DFT results

formula  space group  system  method  remark  formation energy per atom [eV atom⁻¹]  experiment
B4 MgO  -  -  AM05  doubtful: it includes the strain energy of another functional's geometry  -2.55  MgO (NaCl type, Fm-3m): formation enthalpy -601.7 kJ/mol, or -3.118 eV/atom (298 K)
rhombohedral SrHfSbBi  R3m, rhombohedral  -  PBEsol  -  -0.64  -
rhombohedral MgZnO2  R-3m, rhombohedral  -  PBE+D3(BJ)  doubtful: it includes the strain energy of another functional's geometry  -2.11  -
2H-WS2  -  -  SevenNet-0 (machine-learned potential)  doubtful: it includes the strain energy of another functional's geometry  -0.87  formation enthalpy -259.4 kJ/mol (C7, 298.15 K)
rock salt AlN  -  -  r2SCAN  doubtful: it includes the strain energy of another functional's geometry  -1.53  AlN (P63mc): formation enthalpy -318 kJ/mol (298 K, Kubaschewski thermochemical tables)
PbSe  Cmcm  sheet, 1 layer  LDA  -  -0.37  -
monoclinic Ta4MoWC2N4  Cm, monoclinic  -  LDA  doubtful: it includes the strain energy of another functional's geometry  -1.10  -
tetragonal MoN  I4/mmm, tetragonal  -  PET-MAD-S 1.6 (machine-learned potential)  -  -0.26  MoN (phase not stated): formation enthalpy -70 kJ/mol, or -0.363 eV/atom
BiSbTe3  R3m  -  LDA  -  -0.16  -
monoclinic Ta5MoC6  C2/m, monoclinic  -  PBEsol  -  -0.56  -
orthorhombic InGaN2  Pmn2_1, orthorhombic  -  r2SCAN  -  -0.32  -
rhombohedral Mn2SbPSe6  R3, rhombohedral  2D slab, 1L  MACE-MPA-0 (machine-learned potential)  doubtful: it includes the strain energy of another functional's geometry  -0.27  -
cubic Ca6N2SbAs  Fm-3m, cubic  -  PBEsol  -  -1.15  -
orthorhombic In3PAs2  Imm2, orthorhombic  -  PET-OMAD-S (machine-learned potential)  -  -0.20  -
WMoS2Se2  Cm  -  MACE-MPA-0+D3(BJ) (machine-learned potential)  -  -0.80  -
monoclinic Fe2Co5  C2/m, monoclinic  -  PBE  -  0.02  -
cubic GeC7  P-43m, cubic  -  PBE  -  0.72  -
SnGeSi2O8  C2  -  PBEsol  doubtful: it includes the strain energy of another functional's geometry  -2.09  -
tetragonal Ta8N5  P4/mmm, tetragonal  -  WC  doubtful: it includes the strain energy of another functional's geometry  -0.98  -
orthorhombic TiNb2MoSi8  C222, orthorhombic  -  optB88-vdW  doubtful: it includes the strain energy of another functional's geometry  -0.32  -
tetragonal BaSrAu4O8  I-4, tetragonal  -  PBE  doubtful  -1.11  -
6R-TaS2  R3m  sheet, 1 layer  MACE-MPA-0 (machine-learned potential)  doubtful: it includes the strain energy of another functional's geometry  -1.03  -
triclinic HfSn2GeO8  P-1, triclinic  -  SCAN  doubtful: it includes the strain energy of another functional's geometry  -2.36  -
orthorhombic Cr2MoWN4  Fmm2, orthorhombic  -  LDA  doubtful  -0.77  -